compound, symmetry, system, theory, volume [Å³/atom], expt.
ZnCdTaN3, #8, 1 + 1 superlattice, r²SCAN, 14.0, -
HfZrTi2Ir2, #51, 2 + 2 superlattice, r²SCAN, 17.3, -
EuZnSi, #194, -, MACE-MPA-0 (machine-learned potential), 22.1, volume 23.02 Å³/atom (diffraction)
fluorite-type CuAl2, -, -, HSE06, 15.9, CuAl2 (I4/mcm): volume 14.96 Å³/atom (diffraction)
Rh2AlGa, #225, 1 + 1 superlattice, PET-MAD-S 1.6 (machine-learned potential), 13.3, -
CoAlGe, #129, -, PET-OMat-S (machine-learned potential), 14.3, -
Lu2TaNbO8, #5, 1 + 1 superlattice, HSE06, 11.9, -
SrEuCa2Mg2P2As2, Cm, 1 + 1 superlattice, PBEsol, 24.8, -
Ag2AlGaO4, P-6m2, 2 + 2 superlattice, PBEsol, 11.5, -
HfS2, #194, -, r²SCAN+D3(BJ), 22.1, -
AgInSTe, R3m, -, r²SCAN, 29.4, -
CrRuFeGa, #216, -, N12, 12.1, -
TiSnS4, #12, -, rev-vdW-DF2, 21.0, -
Ru2Ge, #62, -, r²SCAN+D3(BJ), 13.6, -
Hg5ZnSe2Te4, #156, -, vdW-DF3-opt2, 32.6, -
φ-AgIn2, #140, -, PBEsol, 21.8, volume 22.17 Å³/atom (diffraction)